Calculated properties

At the MACE-MPA-0 (machine-learned potential) level, Mo₂Ru₄AgAl (space group R3̄m, No. 166) shows a bulk modulus of 261 GPa. According to DFT-PBEsol, MgScInS4 (space group Imma) (remark: doubtful) has a static k value of 15.1. At the DFT-r2SCAN level, Rb₂InBi (space group Cmcm, No. 63) shows a lowest ω_opt(Γ) (< 0 if imaginary) of -56.68 cm^-1. At the revTPSS level, Hf₂ZnN (space group P6₃/mmc, No. 194) (remark: doubtful: it includes the strain energy of another functional's geometry) shows a formation enthalpy of -1.01 eV atom⁻¹. According to PET-MAD-S 1.6 (machine-learned potential), ordered Zn₀.₅Cd₀.₅I₂ (space group P222₁, No. 17) (remark: without LO-TO splitting) has a top zone-centre optical mode of 188 cm^-1. At the DFT-HSE06 level, ordered Ga₀.₅Al₀.₅As₀.₇₅Sb₀.₂₅ (space group C2, No. 5) (-3% biaxial strain in the (001) plane) shows a lowest ω_opt(Γ) (< 0 if imaginary) of 75.94 cm^-1. According to DFT-PBEsol, Ti₂VC₂ (space group R3̄m, No. 166) (remark: without LO-TO splitting) has a top zone-centre optical mode of 683 cm^-1. Measurements on unstrained BaSe3 (P-421m) find a band gap of 1.6 eV (powder, optical absorption edge). At the LMBJ level, barium triselenide (space group P4̄2₁m, No. 113) (+3.6% uniaxial strain along [100], other dimensions held) shows a theoretical VBM–CBM gap of 1.51 eV. According to DFT-PBEsol, RbKO (space group F4̄3m, No. 216) has a real refractive index (193 nm) of 1.577, a k at 193 nm of 0.885, an isotropically averaged refractive index n(λ → ∞) of 1.844 and a birefringence Δn (ne − no) of 0.000. At the PET-OMat-S (machine-learned potential) level, ordered Mg₀.₂Cd₀.₈Te₀.₄S₀.₆ (space group Cm, No. 8) shows a bulk modulus of 44 GPa. At the SevenNet-0 (machine-learned potential) level, Mg₂La₃In (space group P4/mmm, No. 123) shows a bulk modulus of 40 GPa. At the DFT (LDA) level, B19 MoRh (space group Pmma) (+3% shear strain between [100] and [001]) shows a density of electronic states g(E) within roughly 0.2 eV on either side of the Fermi level of 0.756 states/eV per atom, an average vF of 4.973 10⁵ m/s, a total energy per atom referenced to zero strain of 5.704 meV per atom and a shear stress component of 4.318 GPa. At the rMS-RPBEl level, Sc₄Au₃In (space group R3̄m, No. 166) shows a density of electronic states g(E) within roughly 0.2 eV on either side of the Fermi level of 0.656 states/eV per atom. According to r²SCAN+SOC, yttrium(III) selenide (space group R3̄c, No. 167) has a volume of 28.9 Å^3/atom. At the SCAN level, Ca₂PdAgP₂ (space group P6̄m2, No. 187) shows a density of electronic states g(E) within roughly 0.2 eV on either side of the Fermi level of 0.224 states/eV per atom. According to DFT (LDA), ordered Sc₀.₂₅Ga₀.₂₅Al₀.₅N (space group P3m1, No. 156) (-0.5% uniaxial strain along [0001]) has a theoretical VBM–CBM gap of 2.90 eV. At the vdW-DF3-opt1 level, silver carbonate (space group P2₁/m, No. 11) (+1.5% biaxial strain in the (010) plane) shows a theoretical Eg^dir of 1.185 eV. According to DFT-HSE06, Ta₅Rh (space group C2/m, No. 12) has a lowest ω_opt(Γ) (< 0 if imaginary) of 114.4 cm^-1. According to DFT-PBEsol, Al₄P₃Bi (space group R3m, No. 160) has a lowest ω_opt(Γ) (< 0 if imaginary) of 38.35 cm^-1. At the DFT-r2SCAN level, ordered In₀.₅Al₀.₂₅Ga₀.₂₅Se (space group P1, No. 1) (-0.8% biaxial strain in the (001) plane) shows a volume of 27.7 Å^3/atom. According to revTPSS, KScTi2O6 (space group Imm2) (on the lattice of KScHf2O6) has a theoretical Eg^dir of 2.334 eV. At the DFT-r2SCAN level, Ag₂AuTlTiO₄ (space group P4̄2m, No. 111) (remark: without LO-TO splitting) shows a top zone-centre optical mode of 618 cm^-1. According to rev-vdW-DF2, K₃ScBr₆ (space group C2/m, No. 12) has a volume of 34.9 Å^3/atom. At the DFT (LDA) level, zirconium monoarsenide (space group R3m, No. 160) shows a formation enthalpy of -1.22 eV atom⁻¹.